DFT results

Compound; Symmetry; Case; Theory; Formation energy [eV atom⁻¹]; lab value
Nb2LiNa2O6; C2/m, #12; -; r²SCAN; -2.55; -
AlSr2SbO5; P4/nmm, #129; -; r²SCAN; -2.66; -
Ta2Hf2MgC2; P63/mmc, #194; -; r²SCAN; -0.52; -
Bi2AlO5; P1; -; r²SCAN+rVV10; -1.88; -
GeTaO4; Pnna, #52; -; r²SCAN; -2.41; -
Sn2CrHf; P4/nmm, #129; NSP calculation; r²SCAN; 0.12; -
ThTi6N2; P-421m; -; r²SCAN; -0.95; -
BaCo2NbN3; P21/m; -; HSE; -0.62; -
BaZn3O4; P21; -; r²SCAN; -1.89; -
MnCo2Ga8; Cmmm; -; r²SCAN; -0.15; -
ordered Sc0.6In0.4N; R3m, #160; -; r²SCAN; -1.18; -
Zr6AlGe; Cm; -; r²SCAN; -0.42; -
NbHf2Co2N5; C2/m, #12; -; r²SCAN; -1.09; -
NaIO3; R3c, #161; -; r²SCAN; -0.92; NaIO3 (Pnma): formation enthalpy = -481.8 kJ/mol, or -0.9987 eV/atom (298.15 K, National Bureau of Standards evaluation of thermochemical measurements)
SnAl2As2; Pmn21, #31; -; r²SCAN+rVV10; -0.41; -
Sb2Se3; P-1, #2; NSP calculation; r²SCAN+rVV10; -0.23; Sb2Se3 (Pnma): formation enthalpy = -30.5 kcal/mol (298 K, high-temperature calorimetry)
Ra2SiO4; Pnma; -; r²SCAN; -3.16; -
BiLaO4; P21/c, #14; -; r²SCAN; -2.14; -
In5V3Sr; P4/nmm, #129; -; r²SCAN; -0.10; -
CrScO3; Pnma, #62; -; r²SCAN; -3.13; -
WCs4S5; P213, #198; -; r²SCAN; -1.16; -
Al2Mn6MoTi3; P3m1, #156; -; r²SCAN; -0.17; -
Au2SbSe3; Cm; -; r²SCAN+rVV10; -0.11; -
Ti2CrZnAl4; P4/mmm; -; GGA-PBEsol; -0.30; -